First-principles data

Al2CoFe (P4/mmm, #123) by DFT-r2SCAN → mean atomic volume 11.9 Å³ per atom
HoVO4 (I41/amd) by r2SCAN, harmonic → r2SCAN-calculated lowest optical vibrational frequency at Γ (minus sign for imaginary modes) 93 cm^-1, highest q = 0 phonon frequency from the analytic part of the r2SCAN dynamical matrix 921 cm^-1, lowest phonon frequency at cell-doubling wave vectors from r2SCAN (negative values denote imaginary modes) 53 cm^-1, largest-magnitude imaginary frequency in the r2SCAN phonon spectrum (shown as negative, 0 if none) 0 cm^-1, r²SCAN maximum phonon frequency ω_max 976 cm^-1, r²SCAN mean phonon frequency 387 cm^-1 [observed: highest zone-centre phonon 891 cm⁻¹ (Raman)]
Sn2GeO4 (Cc) by r2SCAN+rVV10 → density 5.43 g/cm^3, E_hull (compound itself excluded from the hull) 163 meV atom⁻¹, E_coh 4.71 eV/atom
V6ZnSn (Pmm2) by DFT-r2SCAN → heat of formation 0.03 eV/atom
Fe5W8Ti2 (P42/mnm, #136) by DFT-PBEsol → bulk modulus B_0 269 GPa
Nd2K3Sb3 (C2/m, #12) by DFT-HSE06 (remark: 4f levels left out) → computed E_gap 0.43 eV
WSnZnO6 (Pbcn, #60) by r2SCANh → net magnetic moment μ 0.00 μ_B/atom
Zn2Y (Imma, #74) by DFT-r2SCAN → density 6.17 g/cm^3, E_hull (compound itself excluded from the hull) -50 meV atom⁻¹, E_coh 2.81 eV/atom, DOS at the Fermi level 0.52 per eV per atom
Ga2SrAs2O7 (R32, #155) by DFT-r2SCAN → heat of formation -2.01 eV/atom
MgTiB2O6 (R-3, #148) by DFT-r2SCAN → shear modulus μ 95 GPa, Young's modulus 238 GPa
InTiF4 (Pnma) by r2SCAN+U → density 4.06 g/cm^3, E_hull (compound itself excluded from the hull) 16 meV atom⁻¹
Zn2AsN3 (Imm2, #44) by DFT-r2SCAN → mean atomic volume 11.5 Å³ per atom